With HSEsol, we obtain for W2SSe2Te (space group P3m1) a theoretical min. direct gap of 1.294 eV.

Calculations on Cd3SnMgSe5 (space group R3m) with PET-OMat-S (machine-learned potential) yield a volume of 24 Å³ per atom.

Calculations on TeSe2 (space group C2) with RPA@r2SCAN yield an enthalpy of formation of 0.0 eV atom⁻¹.

With DFT (r2SCAN), we obtain for LuCoGaO4 (space group Cm) (at 6 GPa) a conduction-band effective mass of 0.41 m_0.

Calculations on NbCo2Al3 (space group P4/mmm) with DFT (PBEsol) yield an elastic constant C33 of 250.0 GPa, an elastic constant C44 of 139.2 GPa, a Voigt-Reuss-Hill Poisson ratio ν_VRH of 0.257, a polycrystalline longitudinal sound velocity of 7.075 km/s, a transverse acoustic velocity vT in polycrystalline form of 4.044 km/s and a Debye temperature from elastic constants of 570.3 K.

Calculations on AlGeSb (space group P-3m1) with DFT (PBEsol) yield a volume of 27 Å³ per atom.

With DFT (PBEsol), we obtain for Ti4Ru5Al (space group P4/mmm) (+2.4% uniaxial strain parallel to [100]) a density of electronic states g(E) within roughly 0.2 eV on either side of the Fermi level of 0.263 states/eV per atom, a strain energy of 8.852 meV/atom and a uniaxial stress (tension positive) of 8.550 GPa.

With DFT (PBEsol), we obtain for CuCr2S4 (space group P2/m) a mass per unit volume of 4.484 g/cm³, an average nearest-neighbor distance ⟨dNN⟩ of 2.355 angstrom, a lattice parameter along the a axis of 5.528 angstrom, a b lattice parameter of 3.410 angstrom, a unit cell dimension c of 5.813 angstrom and an angle between the a and c axes of the conventional cell of 91.79 °.

With DFT (PBEsol), we obtain for gamma-ZrH (space group P42/mmc) (+1.6% biaxial strain in the (001) plane) (remark: doubtful) a mean Fermi speed of 3.238 10⁵ m/s.

With DFT (PBEsol), we obtain for CdAc2O4 (space group I4/mmm) (on the lattice of MgAc2O4) a bulk modulus B0 of 222 GPa.

Calculations on h-BN (space group P63/mmc) (-4.5% biaxial strain in the (0001) plane) with HSE06@PBE yield a theoretical min. direct gap of 5.216 eV. When BN (hexagonal (h-BN), P63/mmc) is measured, the smallest direct gap is 6.45 eV (film, doped, 300 K, photocurrent excitation spectroscopy).

With rVV10, we obtain for C18H10Cl2As2 (space group P21/c) a volume of 12 Å³ per atom.